Calculated properties

CuMnSe2 (space group R-3m) by LDA -> DOS near E_F (about ±0.2 eV) 0.304 states/eV per atom, average Fermi velocity 6.112 10⁵ m/s, DOS spin polarization near E_F 71.35 %, largest local magnetic moment (spin contribution) 3.812 μ_B
MgSnH3 (space group No. 63), at 8 GPa by PBEsol -> DOS near E_F (about ±0.2 eV) 0.165 states/eV per atom
hcp Ni, -0.8% [1-100] uniaxial strain by PBEsol -> DOS near E_F (about ±0.2 eV) 1.981 states/eV per atom, DOS spin polarization near E_F -83.08 %, largest local magnetic moment (spin contribution) 0.642 μ_B, elastic strain energy 0.596 meV/atom, applied uniaxial stress (σ > 0 for tension) -2.312 GPa [lab value: unstrained Ni (Fm-3m): ordered moment = 0.62 μB (for Ni, neutron scattering)]
Ag2CuSn (space group No. 11), biaxial ε_∥ = +2.4%, (001) plane by PBE (remark: doubtful: the k-mesh, or the interpolation on it, may be too coarse) -> DOS near E_F (about ±0.2 eV) 0.273 states/eV per atom